Simulation summary

elemental antimony (Sb) (I4/mmm, tetragonal) was studied in HSE03, where its volume equals 27 Å³/atom. Experimentally, Sb (R-3m) has a volume of 29.99 Å³/atom (78 K, diffraction).